Simulation summary

Vashishta (force field) gives alpha-quartz SiO2 (P3121) (at 10 GPa) a volume per atom of 10 Å³/atom. In the lab, SiO2 (P3121) at ambient pressure shows a volume of 12.56 Å³/atom (diffraction).
GGA-PBEsol predicts that tetragonal O6Sr2TiZr (I4/m) ((110) biaxial strain, ε = -3%) has a volume per atom of 12 Å³/atom.
GGA-PBE gives Pb5SSeTe3 (I4mm) a volume per atom of 33 Å³/atom.
PET-OMAD-S (machine-learned potential) gives GeSi3 (P2/m) (+1% uniaxial strain along [100]) a volume per atom of 21 Å³/atom.
SevenNet-l3i5 (machine-learned potential) gives tetragonal LaNaO6Sn2 (I-42m) a volume per atom of 13 Å³/atom.
MACE-MPA-0 (machine-learned potential) gives TaSbS5 (I4mm) a volume per atom of 35 Å³/atom.
GGA-PBE gives MgY4ScFe2 (R-3m) a volume per atom of 24 Å³/atom.
GGA-PBEsol gives In6AlAs4Sb3 (R3m) (-2% biaxial strain in the (0001) plane) a volume per atom of 30 Å³/atom.
r²SCAN+rVV10 gives ScAgBr4 (P2/m) a volume per atom of 28 Å³/atom.
PBE+D3(BJ) predicts that cubic InN (F-43m) has a volume per atom of 16 Å³/atom. As measured, InN (P63mc) has a volume of 15.39 Å³/atom (diffraction).
PET-OMat-S+D3(BJ) (machine-learned potential) predicts that defect chalcopyrite CdGa2Se4 ((001) biaxial strain, ε = -2%) has a volume per atom of 25 Å³/atom. Experimentally, unstrained CdGa2Se4 (I-4) has a volume of 25.28 Å³/atom (diffraction).
PET-MAD-S 1.6 (machine-learned potential) predicts that Ti5WC3 (Cm) has a volume per atom of 13 Å³/atom.
GGA-PBEsol predicts that orthorhombic AsInPSb (Pmm2) has a volume per atom of 22 Å³/atom.
r²SCAN gives cubic AuBiLi2 (F-43m) a volume per atom of 19 Å³/atom. When it is measured, the volume is 18.38 Å³/atom (diffraction).
GFN1-xTB (tight binding) predicts that Ga2AlAs3 (Imm2) (+3% uniaxial strain along [010]) has a volume per atom of 24 Å³/atom.
PET-OMAD-S (machine-learned potential) gives Hg-1223 (Ba2Ca2Cu3HgO8) ((001) biaxial strain, ε = -0.5%) a volume per atom of 14 Å³/atom.